DFT results

* alpha-TeO2 (P41212): HSE06 theoretical band-gap energy 4.16 eV; vs experiment: band gap 3.58 eV (powder, 295 K, diffuse reflectance)
* ZrBrCl (P2_1/m, No. 11), 2D form, 1 layer: HSE03 theoretical band-gap energy 0.91 eV
* Ta2NiGe (010) surface (P2_1/m, No. 11), 7.2 Å film: HISS+SOC theoretical band-gap energy 0.00 eV
* BeAg2SiSe4 (I-4, No. 82): HSE06 theoretical band-gap energy 2.54 eV